| Crystal | Symmetry | Case | Method | Remark | Result | measured |
|---|---|---|---|---|---|---|
| Hf₅Se₄ | I4/m, no. 87 | (110) slab | DFT (r2SCAN) | on (110), with the saddle 0.18 eV below the gas | barrier to splitting gaseous H2O in r2SCAN 0.00 eV | - |
| Ba3Ta2O7 | I4/mmm | - | hybrid DFT (HSE06) | - | density 8.20 g/cm³; energy above competing phases 90 meV/atom | - |
| VZrC₂ | R3̄m, no. 166 | - | DFT (r2SCAN) | - | formation energy -0.66 eV per atom | - |
| InBiS₃ | P2₁/m, no. 11 | - | hybrid DFT (HSE06) | - | calculated least direct gap 2.15 eV; calculated band gap with spin-orbit coupling 1.39 eV | InBiS3 (Pnma): band gap = 1.3 eV (film, 500 nm, optical absorption) |
| cubic BaPbO3 | Pm-3m | - | r2SCAN+rVV10 | - | bulk modulus 126 GPa | - |
| ScAl3N4 | Cm | interstitial Be | r2SCAN, against HSE06's band edges | - | defect's donor level, below the conduction-band bottom 0.61 eV; defect's acceptor level, above the valence-band top 4.78 eV; defect's deepest level, from the nearer band edge 1.45 eV | - |
| Ru₂MgO₆ | P4₂/mnm, no. 136 | - | DFT (r2SCAN) | - | density 5.60 g/cm³; energy above competing phases -67 meV/atom; cohesive energy 5.01 eV/atom | - |
| CuAg₂AsO₄ | P1, no. 1 | - | the study of doping limits (r2SCAN, against HSE06's band edges) | - | n-type doping limit below the conduction-band bottom 0.07 eV | - |
| Al₂Lu₆C | P4/mmm, no. 123 | - | r2SCAN+rVV10 | - | density 9.14 g/cm³; energy above competing phases 34 meV/atom; cohesive energy 5.15 eV/atom; states at Fermi level 0.61 per eV per atom | - |
| Ca3AsN | Pnma | (001) surface | DFT (r2SCAN) | - | surface energy 0.88 J/m² | - |
| α-beryllium sulfate | - | (100) slab | DFT (r2SCAN) | - | ionization potential 9.10 eV | - |
| SrPt5 | P6/mmm | neutral Pt vacancy | r2SCAN with the RPA's correction | - | energy of a vacancy of Pt with the RPA's correction 1.19 eV | - |
| rock-salt LaSe | Fm-3m | - | DFT (r2SCAN) | - | volume 28.4 Å³ per atom | volume = 27.82 Å³/atom (diffraction) |
| CaAl2Si2-type Mg₂BaAs₂ | - | - | DFT (r2SCAN) | - | hole mass in the heaviest direction 0.85 mₑ; holes' distance to the next band at their edge 0.00 eV; holes' least distance to the next band, among the states near their edge 0.00 eV; distance from the holes' edge to the other spin's 0.00 eV | - |
| zinc tin nitride | P3m1, no. 156 | - | HSE06+D3 | - | calculated band gap 1.99 eV | - |
| BiZnBaAs | I4/mmm, no. 139 | temperature: 1200 | PET-MAD, by classical dynamics | - | mean linear thermal expansion from 300 K to 1200 K in dynamics under a universal potential 24.7 10⁻⁶/K | - |